{"compound": "SnGeS4", "space_group": "P-42c", "system": "on the lattice of SnGeSe4", "method": "DFT (PBEsol)", "Hill-averaged shear modulus GH [GPa]": 8.76, "aggregate Young's modulus Y (VRH) [GPa]": 21.48, "stiffness matrix element C11 [GPa]": 23.12, "stiffness matrix element C12 [GPa]": 0.42, "stiffness matrix element C13 [GPa]": 12.65}
{"compound": "CaYCu₂Sn₂", "space_group": "P-3m1", "method": "DFT (PBEsol)", "formation energy [eV per atom]": -0.55}
{"compound": "B2 VRu", "system": "uniaxial [111] strain of -1.2%", "method": "hybrid DFT (HSE06)", "atomic volume [A^3/atom]": 13.1, "expt.": "unstrained VRu (Pm-3m): volume 13.37 Å³/atom (diffraction)"}
{"compound": "Ga₅H₉", "space_group": "I4mm", "system": "at a pressure of 1 GPa", "method": "rev-vdW-DF2", "median energy of optical transitions [eV]": 4.606}
{"compound": "WIrCoCu", "space_group": "F-43m", "system": "at a pressure of 6 GPa", "method": "r2SCAN-L", "magnetic moment per atom [Bohr magnetons per atom]": 0.28}
{"compound": "NiCN₂", "space_group": "P6₃/mmc", "method": "DFT (PBEsol)", "formation energy [eV per atom]": 0.23}
{"compound": "TlMn₃F₇", "space_group": "Imma", "method": "PBE+U", "maximum spin magnetic moment on a single atom [Bohr magnetons]": 4.680}
{"compound": "Rb2GeClBr3", "space_group": "Immm", "method": "hybrid DFT (HSE06)", "calculated smallest valence-to-conduction band gap at the same k-point [eV]": 1.724, "median energy of optical transitions [eV]": 6.071}